We ran SevenNet-l3i5 (machine-learned potential) on CrSi2 (Fddd) and found that its V/N is 12 A^3/atom. Experimentally, CrSi2 (P6422) has a volume of 12.02 Å³/atom (diffraction).
We ran OFR2 on HfZrH4 (P4/mmm, no. 123) and found that its V/N is 9 A^3/atom.
We ran SevenNet-l3i5 (machine-learned potential) on Ga2Ge2O7 (C2/m, no. 12) and found that its V/N is 12 A^3/atom.
We ran DFT (PBEsol) on ZnSiF6 (Fm-3m, no. 225) and found that its V/N is 13 A^3/atom.
We ran r2SCAN meta-GGA on Na2HgSiSe4 (I-42m, no. 121) and found that its V/N is 28 A^3/atom.
When BaPdZn2 (R-3m, no. 166) ((0001) biaxial strain, ε = +2.4%) is calculated with HSE12s+SOC, the V/N is 26 A^3/atom.
We ran r2SCAN meta-GGA on Ir3In2Al (P4/mmm) (+2.4% biaxial strain in the (001) plane) and found that its V/N is 16 A^3/atom.
When Fe3Pb (P6_3/mmc, no. 194) is calculated with HSE06 hybrid DFT, the V/N is 16 A^3/atom.